DFT results

Crystal; Space group; Case; Theory; Remark; Result; measured
In2Se; P-3m1, no. 164; on the lattice of In2Te; DFT (LDA); -; calculated electronic band gap 0.00 eV; -
Heusler GaCo2Ta; -; -2.4% biaxial strain in the (001) plane; DFT-HSE06; -; magnetic moment per atom 0.50 μB/atom; -
ordered Sn0.375Ge0.625; Pmm2, no. 25; -; DFT-PBEsol; without LO-TO splitting; highest-frequency Γ mode without LO–TO splitting 254 cm⁻¹; -
Ti2TaSi3; P2/m; -; DFT-PBEsol; -; ΔHf -0.47 eV/atom; -
IrZn3; I4/mmm, no. 139; -; MS2; -; volume per atom 13.3 Å³/atom; -
NiAu2Sn2; P-6m2; -; DFT-PBEsol; -; "density of states N(E) averaged over approximately EF ± 0.2 eV 0.361 states/eV per atom; G_Hill 28.96 GPa; aggregate Young's modulus Y (VRH) 80.23 GPa; C11 155.1 GPa; C12 99.07 GPa; C13 83.12 GPa"; -
LaTi2Zn; P4/mmm; -; MS-PBEl; -; mean Fermi speed 2.782 10⁵ m/s; -
Ta3Pd2Zn; P4mm; -; DFT-HSE06; -; calculated electronic band gap 0.00 eV; -
AlPd2Hf; P4/mmm, no. 123; -; PET-OMAD-S (machine-learned potential); -; ΔHf -0.78 eV/atom; -
zinc-blende CdTe; F-43m, no. 216; -; MS-PBEl; -; volume per atom 35.6 Å³/atom; volume 34.01 Å³/atom (diffraction)
MoNbN; P4/nmm, no. 129; -; DFT-PBEsol; -; density of states N(E) averaged over approximately EF ± 0.2 eV 0.297 states/eV per atom; -
RhCu; Amm2; -; optPBE-vdW; -; ΔHf 0.08 eV/atom; -